compound, symmetry, system, functional, remark, result, experiment
Li2Cu2TiS4, I-42m, -, MACE-MPA-0 (machine-learned potential), -, elastic stiffness coefficient c44 15.30 GPa; ν (Hill average) 0.272; longitudinal wave velocity of the polycrystalline aggregate 4.694 km s⁻¹; transverse elastic wave velocity in the polycrystal 2.628 km s⁻¹; Debye temperature ΘD from the average sound velocity 324.5 K, -
InGa4As4Sb, Cm, "(010) surface, 4.1 Å film", hybrid DFT (HSE06), -, calculated energy band gap 2.0 eV, -
barium zinc oxide (BaZnO2), Pnma, "(100) face, 14.9 Å thick layer", hybrid DFT (HSE06), -, calculated minimum direct band gap 2.457 eV, -
Li2Ga2Se3S, C2, -, hybrid DFT (HSE06), -, onset of the high-absorption region (α ≥ 10/μm) 4.102 eV; reflectance at 589 nm 16.11 %; optical constant n at 589 nm 2.341; optical extinction coefficient at a wavelength of 589 nm 0.000; optical constant n at 193 nm 2.562; optical extinction coefficient at a wavelength of 193 nm 1.594, -
Nb2CuSi2, Immm, "(100) surface, 7.3 Å film", vdW-DF3-opt1, -, E_vac − EF 4.5 eV, -
LuZnSn2, -, "(100) surface slab, thickness ≈ 8 Å", hybrid DFT (HSE06), -, calculated energy band gap 0.0 eV, -
MgRuCo2C, P4/mmm, "neutral Mg-on-Co antisite, 30-atom cell", DFT (PBEsol), -, density of states N(E) averaged over approximately EF ± 0.4 eV 0.900 states/eV per atom; spin polarization ratio near the Fermi energy -32.35 %; M_tot per cell 7.798 μ_B; max. atomic spin moment ms 0.904 μ_B, -
Sc2Mn3Zn3Cd, Cm, -, SevenNet-0 (machine-learned potential), -, highest Gamma-point phonon wavenumber of the calculated cell 220.9 cm^-1, -
Y9Al3N2, P-3m1, "neutral Y vacancy (13-fold site), 28-atom cell, from the pure elements", DFT (PBEsol), -, defect formation enthalpy ΔHf 2.1 eV, -
distrontium cerium oxide (Sr2CeO4), Pbam, -, SevenNet-0 (machine-learned potential), -, mean atomic volume 17 Å³ per atom, -
MgYSc2Zn4, R-3m, -, DFT (PBEsol), -, bulk elastic modulus 72 GPa, -
RhNi4CuAl6, Amm2, "neutral V_Ni defect (site 1 of 4), 24-atom simulation cell", DFT (r2SCAN), -, density of states N(E) averaged over approximately EF ± 0.4 eV 0.384 states/eV per atom, -
scandium monoantimonide (ScSb), P63/mmc, -, HSE12s, doubtful, density of states N(E) averaged over approximately EF ± 0.4 eV 0.110 states/eV per atom, -
LaNi4Si, Cmmm, "neutral V_La defect, 36-atom simulation cell", DFT (r2SCAN), -, "avg. 1NN radial relaxation around the defect (+ outward, − inward) -0.064 Å; max. displacement of host atoms 0.240 Å", -
ferruccite (NaBF4), Cmcm, "(100) surface, 6.8 Å film", r2SCAN+D4, -, E_vac − E_CBM 0.9 eV, -
chalcopyrite AIS, -, "Zn_In defect, 1 in every 8 substituted", DFT (r2SCAN), -, substitutional energy 0.8 eV, -
Ti4TaCo5, P4/mmm, "(101) face, 11.4 Å thick layer", DFT (r2SCAN), -, density of states N(E) averaged over approximately EF ± 0.2 eV 0.617 states/eV per atom; spin polarization ratio near the Fermi energy 49.19 %; max. atomic spin moment ms 1.520 μ_B, -
HfTiB4, I-4m2, "(100) surface, 4.8 Å film", HSE03, -, E_vac − EF 4.8 eV, -
NdNi2P2, I4/mmm, "(100) face, 3.9 Å thick layer", DFT (PBEsol), -, net magnetic moment μ 0.7 μB per atom, -
nickel(III) fluoride (NiF3), R-3, "(11-20) face, 7.2 Å thick layer", DFT (r2SCAN), -, valence band maximum below the vacuum level 8.8 eV, -
YbNi2P2, Fmmm, -, HISS, -, calculated energy band gap 0.0 eV, -
Sr2Pd, Pnma, "(001) face, 4.8 Å thick layer", DFT (PBEsol), -, surface energy σ 0.3 J/m², -
silver niobium oxide (AgNbO3), P21/c, -, DFT (PBEsol), -, mean atomic volume 12 Å³ per atom, "AgNbO3 (Pbcm): volume = 12.15 Å³/atom (292 K, diffraction)"
ScAg2GaS4, I-4, "Pb_Ga defect, 1 in every 5 substituted", DFT (PBEsol), -, M_tot per cell 0.995 μ_B; max. atomic spin moment ms 0.113 μ_B, -
Pd8AuSn6, R-3, "Zn_Pd defect (12-fold site), 1 in every 16 substituted", DFT (r2SCAN), -, density of states N(E) averaged over approximately EF ± 0.4 eV 0.330 states/eV per atom, -
Hf6CN, P312, -, DFT (PBEsol), -, density of states N(E) averaged over approximately EF ± 0.4 eV 0.698 states/eV per atom; shear modulus (VRH average) 79.96 GPa; Young's modulus (Voigt–Reuss–Hill average) 205.1 GPa; energy relative to the composition-weighted average of Hf3N and Hf3C in their P6322 forms -1.388 meV/atom; ν (Hill average) 0.282; longitudinal wave velocity of the polycrystalline aggregate 4.476 km s⁻¹, -
Rb2VF4, I4/mmm, -, DFT (r2SCAN), -, max. atomic spin moment ms 2.413 μ_B, -
Ti3Ta3C4Si2, P-3m1, "neutral Ta vacancy (6-fold site), 48-atom cell", DFT (r2SCAN), -, density of states N(E) averaged over approximately EF ± 0.4 eV 0.295 states/eV per atom, -
TiTa4Mo5, P4/mmm, "(110) face, 6.8 Å thick layer", hybrid DFT (HSE06), -, E_vac − EF 4.8 eV, -
Li2PbF6, R3, "Mn substituting for Li (site 1 of 2), 1 in 8", HISS, -, calculated max. energy gap near EF 4.392 eV; calculated E_gap (HOMO-LUMO) 0.119 eV; M_tot per cell 6 μ_B; max. atomic spin moment ms 4.157 μ_B, -
Pt2Si, I4/mmm, "Mn substituting for Pt, 1 in 16", DFT (PBEsol), -, substitutional energy 0.9 eV, -
Hf2Ni2Sn, P42/mnm, "(101) face, 9.7 Å thick layer", HSE03, doubtful: it includes the strain energy of another functional's geometry, surface energy σ 1.8 J/m², -